DFT results

Calculations on wurtzite CdTe (space group P63mc) with AM05 (remark: without LO-TO splitting) yield a highest Γ-point phonon frequency of 140 cm-1. Experiment gives CdTe (F-43m) a highest zone-centre phonon of 141 cm⁻¹ (Raman scattering). Calculations on indium(II) telluride (space group R-3m) (-1.6% biaxial strain in the (0001) plane) with rev-vdW-DF2 (remark: doubtful: two programs disagree under rev-vdW-DF2) yield a calculated bandgap of 0.32 eV. In the lab, unstrained InTe (I4/mcm) shows a band gap of 0.22 eV (polycrystal, optical absorption). With GGA-PBEsol, we obtain for LaY$_{2}$Ga (space group Pmm2) a lowest ω$_{opt}$(Γ) (< 0 if imaginary) of 84.39 cm-1. With r²SCAN, we obtain for Au$_{2}$Cu$_{3}$AgIn$_{2}$ (space group C222) (remark: doubtful) a DOS near E$_{F}$ (about ±0.2 eV) of 0.307 states/eV per atom. Calculations on Ba$_{4}$PBiO (space group I4mm) with GGA-PBEsol yield a calculated lowest direct band-gap energy E$_{dir}$ of 0.469 eV. With HSE12, we obtain for Ge$_{4}$C (space group R3m) (+2% biaxial strain in the (0001) plane) a cell volume per atom of 18.8 Å3/atom. Calculations on YIn4N5 (space group I-4m2) with HSE yield a calculated bandgap of 0.95 eV. Calculations on Mg$_{2}$SbN (space group R-3m) (on the lattice of Mg2BiN) with HSE12+SOC yield a calculated bandgap of 0.00 eV.